DFT results

We ran GFN1-xTB (tight binding) on GeSi2 (#164) (under biaxial strain of +2.4% in the (0001) plane, other dimensions fixed) and found that its theoretical band gap is 0.3 eV.
We ran HISS on Zn2PdMg4 (#166) and found that its theoretical band gap is 0.0 eV.
We ran HSE12 on Cd4PbSe5 (#44) (under uniaxial strain of -1.5% in the [001] direction) and found that its theoretical band gap is 2.2 eV.
When C4Cl4S3 (#2) (under biaxial strain of +1.5% in the (001) plane, other dimensions fixed) is calculated with r2SCAN+rVV10, the theoretical band gap is 2.0 eV.
We ran HSE06 hybrid DFT on Ni6SiGe (#123) (under uniaxial strain of +2% in the [100] direction) and found that its theoretical band gap is 0.0 eV.
We ran r2SCAN meta-GGA on Sn3CoBa (#107) (+3.6% [110]/[001] shear strain) and found that its theoretical band gap is 0.0 eV.
We ran r2SCAN0 on C12H4Br4O2 (#14) (P = 2 GPa) and found that its theoretical band gap is 2.1 eV.
We ran HSE06 hybrid DFT on β-Li3TaO4 (C2/c) and found that its theoretical band gap is 6.1 eV. Measurements on it find a smallest direct gap of 4.85 eV (diffuse reflectance).